crystal & symmetry & theory & remark & result & experimental value \\
\hline
Sc$_{3}$Hf$_{2}$ZrN$_{6}$ & C2/m, No. 12 & r²SCAN & - & unscreened free-carrier plasma energy ħω_p 6.43 eV; smallest principal Drude plasma energy ħω_p 6.33 eV; lowest bulk plasmon energy 2.47 eV; extent of the optically clear region above the plasmon energy 0.43 eV; negative of the ratio of the real to the imaginary part of the permittivity at 633 nm 5.4; solar absorptance of an opaque sample 27 % & - \\
RbSrPO$_{4}$ & P2$_{1}$/m, No. 11 & HSE & - & calculated smallest valence-to-conduction band separation at the same k-point 6.56 eV; calculated E$_{gap}$ with SO coupling 6.55 eV & - \\
Ta$_{2}$PtAl$_{3}$ & R$\bar{3}$m, No. 166 & r²SCAN & - & ε$_{1}$ at 633 nm 3.6; optical dielectric constant (imaginary part, 633 nm) 22 & - \\
Rb$_{2}$PdC$_{2}$ & P$\bar{3}$m1, No. 164 & r²SCAN & - & bulk modulus B 34 GPa & - \\
Fr3MoF8 & I-42m & HSE & - & largest absolute integrated magnetization in any Mo atomic sphere 0.60 μB & - \\
YbIrSb & Pnma & r²SCAN & - & shortest Ir–Sb bond length 2.65 Å; shortest Yb–Ir bond length 3.00 Å & - \\
MgPtAl & P$\bar{6}$2m, No. 189 & r²SCAN & - & N(E$_{F}$) including spin-orbit coupling 0.31 per eV per atom; atomization energy per atom with SOC 4.35 eV per atom & - \\
CaMnO$_{3}$ & R$\bar{3}$, No. 148 & HSE & - & calculated VBM–CBM gap 3.9 eV & CaMnO3 (Pnma): band gap 1.55 eV (onset of optical conductivity) \\
NiCu$_{5}$In$_{2}$ & P4/mmm, No. 123 & r²SCAN & - & bulk modulus B 135 GPa & - \\
Bi$_{2}$(SO$_{4}$)$_{3}$ & C2/c, No. 15 & r²SCAN & - & average Bader volume of Bi 17.1 Å³; average Bader volume of S 3.6 Å³; average Bader volume of O 16.5 Å³ & - \\
Ge$_{2}$W$_{9}$O$_{27}$ & Cm, No. 8 & HSE & - & calculated VBM–CBM gap 0.0 eV & - \\
C$_{9}$H$_{15}$NO$_{4}$ & P$\bar{1}$, No. 2 & r²SCAN+rVV10 & - & E_above_hull 152 meV/atom; E$_{coh}$ per atom 4.55 eV per atom; mass density 1.44 g/cm³ & - \\
La$_{4}$C$_{2}$Cl$_{5}$ & Immm, No. 71 & r²SCAN+rVV10 & - & average Bader volume of La 22.3 Å³; average Bader volume of C 15.3 Å³; average Bader volume of Cl 29.8 Å³ & - \\
Ca$_{3}$La$_{3}$Sn$_{4}$ & Amm2, No. 38 & r²SCAN & - & ρλ along the worst axis 96.0 ×10⁻¹⁶ Ω m²; transport spin polarisation 13 % & - \\
GdMn$_{3}$V$_{4}$O$_{12}$ & R$\bar{3}$, No. 148 & r²SCAN+U & - & conduction-band density-of-states effective mass 3.0 m_e; 300 K effective density of conduction-band states N$_{C}$ 1.3e+20 cm^-3; gap to the next-higher conduction band in the same spin channel 0.00 eV; energy separation to the opposite-spin conduction band minimum 0.87 eV; m$_{h}$ 8.0 m_e; hole density-of-states effective mass 11 m_e & - \\
Na$_{2}$CdNiF$_{6}$ & P2$_{1}$/c, No. 14 & r²SCAN+U & - & E_above_hull 20 meV/atom; mass density 4.39 g/cm³ & - \\
Tl$_{2}$ZnBr$_{4}$ & P2$_{1}$/m, No. 11 & r²SCAN shifted to the HSE06 gap with spin–orbit coupling & - & refractive index n along [010] at λ = 589 nm 2.13; refractive index at 589 nm nearly normal to the bc plane 2.18; 589 nm refractive index for polarization 7° off the c-axis 2.26 & - \\
Cu3B7O13Cl & F-43c & r²SCAN+U & - & E$_{form}$ -2.2 eV per atom & - \\
PbTeF6 & P21/c & r²SCAN & - & average volume per atom 15 Å³ per atom & - \\
Sr$_{3}$EuHf$_{4}$O$_{12}$ & Pm, No. 6 & r²SCAN & - & magnetization 0.30 T & - \\
FeTi(PO$_{4}$)$_{2}$ & P1, No. 1 & r²SCAN+U shifted to the HSE06 gap & - & 589 nm refractive index for polarization 51° off the c-axis 1.90; real part of the refractive index at 589 nm with the electric field 40° off the b axis 1.91; refractive index at 589 nm for light polarized at 29° to a 1.92 & - \\
Pr$_{2}$Ta$_{2}$O$_{7}$Cl$_{2}$ & C2/m, No. 12 & r²SCAN & 4f levels left out & calculated volume deformation potential of the minimum direct band gap -2.41 eV; bulk modulus B 134 GPa & - \\
MnAs$_{4}$S$_{7}$ & C2/m, No. 12 & r²SCAN+rVV10 & - & E$_{form}$ -0.3 eV per atom & - \\
C$_{10}$H$_{24}$CdCl$_{2}$N$_{4}$S$_{2}$ & P$\bar{1}$, No. 2 & r²SCAN+rVV10 & - & effective mass of holes in the a direction 2.2 m_e; hole effective mass m$_{h}$* at 14° from [001] 23 m_e & - \\